## orthorhombic Sr2CrO3H (space group Immm)
r2SCAN results
remark: not the ground state
cell volume per atom: 12.8 Å^3/atom

## tetragonal CdHgTiSe4 (space group I-4)
PBEsol results
cell volume per atom: 26.6 Å^3/atom

## C6H10N2O4 (space group Ibam), at 4 GPa
r2SCAN+D3(BJ) results
cell volume per atom: 7.0 Å^3/atom
experiment: C6H10N2O4 (Ibam) at ambient pressure: volume = 8.17 Å³/atom (293 K, diffraction)

## Au3AgIn3Sb2 (space group I-4m2), -2% biaxial strain in the (110) plane
PBEsol results
cell volume per atom: 23.2 Å^3/atom

## rhombohedral CdPb3S3Se (space group R3m)
SevenNet-0 (machine-learned potential) results
cell volume per atom: 26.0 Å^3/atom

## AlB2-type ZrB2, under uniaxial strain of -2% in the [1-100] direction
r2SCAN results
cell volume per atom: 10.1 Å^3/atom
experiment: unstrained ZrB2 (P6/mmm): volume = 10.18 Å³/atom (diffraction)

## hexagonal BaSc2Al2O7 (space group P63/m), at 4.5 GPa
r2SCAN+rVV10 results
cell volume per atom: 13.0 Å^3/atom

## hexagonal YNi3B2 (space group P6/mmm)
PBEsol results
cell volume per atom: 10.9 Å^3/atom

## tetragonal Rb3NbO8 (space group I-42m)
r2SCAN results
cell volume per atom: 16.7 Å^3/atom

## orthorhombic In3Al2As3Sb2 (space group Imm2)
r2SCAN results
cell volume per atom: 28.7 Å^3/atom

## monoclinic W2VS3Se3 (space group Cm), -1.5% isotropic strain within the (100) plane
r2SCAN+D3(BJ) results
cell volume per atom: 18.6 Å^3/atom

## C20H8N2S4 (space group P21), at 4.5 GPa
rev-vdW-DF2 results
cell volume per atom: 10.0 Å^3/atom
experiment: C20H8N2S4 (P21) at ambient pressure: volume = 12.16 Å³/atom (298 K, diffraction)

## monoclinic CdGa4Sb4Se (space group Cm)
PBEsol results
remark: doubtful: it relaxed to a cell whose proportions differ from the given one's by over 8%
cell volume per atom: 28.5 Å^3/atom

## tetragonal BeAu2GeO4 (space group I-4)
r2SCAN results
cell volume per atom: 12.0 Å^3/atom

## NaCl-type InP
GFN1-xTB (tight binding) results
cell volume per atom: 20.1 Å^3/atom
experiment: InP (F-43m): volume = 25.03 Å³/atom (diffraction)

## triclinic PbBiAsO5 (space group P-1)
r2SCAN results
cell volume per atom: 16.2 Å^3/atom

## monoclinic KC2N2I (space group C2/m)
r2SCAN results
cell volume per atom: 25.0 Å^3/atom

## hexagonal Ti6NiAs2 (space group P-62m)
HISS results
cell volume per atom: 15.2 Å^3/atom

## orthorhombic SbPOCl8 (space group Pnma), at 0.5 GPa
r2SCAN+D3(BJ) results
cell volume per atom: 25.1 Å^3/atom
experiment: SbPOCl8 (Pnma) at ambient pressure: volume = 26.86 Å³/atom (diffraction)

## α-PbO2-type GeO2 (space group Pbcn)
HSE06 results
cell volume per atom: 9.1 Å^3/atom
experiment: GeO2 (P42/mnm): volume = 9.22 Å³/atom (diffraction)

## orthorhombic Ba2Lu2O5 (space group Ima2)
SevenNet-0 (machine-learned potential) results
cell volume per atom: 18.2 Å^3/atom

## orthorhombic CTe2 (space group Pbcn)
HSE06+D3 results
cell volume per atom: 38.7 Å^3/atom

## cubic HfAuAg4 (space group F-43m)
PET-MAD-S 1.6 (machine-learned potential) results
cell volume per atom: 18.0 Å^3/atom

## monoclinic Zn5SeTe4 (space group Cm)
CHGNet 0.3.0 (machine-learned potential) results
cell volume per atom: 28.4 Å^3/atom

## monoclinic BeSn2ZnTe4 (space group C2/m), -2% isotropic strain within the (001) plane
PBEsol results
cell volume per atom: 24.9 Å^3/atom

## monoclinic C10H18 (space group P21/c), at 2 GPa
HSE06+D3 results
cell volume per atom: 6.5 Å^3/atom
experiment: C10H18 (P21/c) at ambient pressure: volume = 7.68 Å³/atom (100 K, diffraction)

## ε-MoO3, -0.5% isotropic strain within the (001) plane
LDA results
cell volume per atom: 11.8 Å^3/atom
experiment: unstrained MoO3 (Pnma): volume = 12.69 Å³/atom (diffraction)

## tetragonal SrO3 (space group P-421m)
r2SCAN results
cell volume per atom: 12.5 Å^3/atom

## orthorhombic CuAg5 (space group Cmmm)
PET-OMat-S (machine-learned potential) results
cell volume per atom: 16.9 Å^3/atom

## tetragonal SrPd2Si2 (space group P4/nmm)
HSE06 results
cell volume per atom: 18.5 Å^3/atom

## tellurite (TeO2), under uniaxial strain of +1.6% in the [001] direction
HSE06+D3 results
cell volume per atom: 15.9 Å^3/atom
experiment: unstrained TeO2 (Pbca): volume = 15.36 Å³/atom (diffraction)

## orthorhombic V3Ga3Al2 (space group Pmmm)
PBEsol results
cell volume per atom: 14.0 Å^3/atom